Simulation summary

Q: What does r2SCAN give for titanium trialuminide (TiAl3) in I4/mmm?
A: The mean atomic volume is 16 Å^3/atom.

Task: estimate the r2SCAN result for Y6UO12 in R-3.
Answer: mean atomic volume 14 Å^3/atom

As measured, NaAl5Ti2O12 (Pbam) has a volume of 10.28 Å³/atom (diffraction).
Q: What does r2SCANh give for NaAl5Ti2O12 in Pbam?
A: The mean atomic volume is 10 Å^3/atom.

Q: What does r2SCAN give for FePd2Pt5 in I4/mmm?
A: The mean atomic volume is 15 Å^3/atom.

Measurements on Cs2S2 (Immm) find a volume of 43.97 Å³/atom (diffraction).
Q: What does r2SCAN give for dicesium disulfide (Cs2S2) in Immm?
A: The mean atomic volume is 43 Å^3/atom.

Task: estimate the r2SCAN+rVV10 result for BiIn3S6 in Pnma.
Answer: mean atomic volume 23 Å^3/atom

Task: estimate the r2SCAN0 result for Mg7Al22O40 in Cm.
Answer: mean atomic volume 9 Å^3/atom

As measured, YNi (Pnma) has a volume of 20.34 Å³/atom (diffraction).
Task: estimate the r2SCAN result for FeB-type YNi (NSP calculation).
Answer: mean atomic volume 20 Å^3/atom

Q: What does r2SCAN give for Hf2GaC in P6_3/mmc?
A: The mean atomic volume is 16 Å^3/atom.

Q: What does r2SCAN give for η-Mo3Mn3C?
A: The mean atomic volume is 13 Å^3/atom.

Task: estimate the r2SCAN result for Sr4In3 in R-3.
Answer: mean atomic volume 35 Å^3/atom

Measurements on Eu2GeS4 (P21/m) find a volume of 24.56 Å³/atom (diffraction).
Q: What does r2SCAN give for Eu2GeS4 in P2_1?
A: The mean atomic volume is 25 Å^3/atom.